At the HSE06@PBE level, GaAl₂N₃ (P3m1) (+3% [0001] uniaxial strain, lateral dimensions fixed) shows a calculated bandgap energy of 3.97 eV. As measured, GaAl2N3 (alloy, P63mc) has a band gap of 4.87 eV (film, optical transmittance and reflectance).
At the PET-OMat-S (machine-learned potential) level, ordered Hf₀.₅Ti₀.₅VO₄ (Cm) shows a V/N of 12.3 Å³ per atom.
At the DFT (PBE) level, SnGe3O8 (Pmmm) (-3% biaxial strain in the (001) plane) shows a V/N of 10.0 Å³ per atom.
At the AM05 level, ordered Zn₀.₂₅Cd₀.₇₅Se (P-43m) shows an incompressibility of 58 GPa.
According to HSEsol, Pb₃Pt₂S₄Se (Cm) has a calculated bandgap energy of 0.00 eV.
At the PBE+U level, Eu₂Ag₃Si₅ (Ibam) shows an E_form of -0.22 eV atom⁻¹.
According to AM05, PdNi (P-6m2) has a calculated bandgap energy of 0.00 eV.
According to r2SCAN+D3(BJ), Sb2O3 (Fd-3m) (+1% biaxial strain in the (001) plane, other dimensions held) (remark: doubtful) has a direction-averaged hole mass m_h (harmonic mean) of 2.086 mₑ.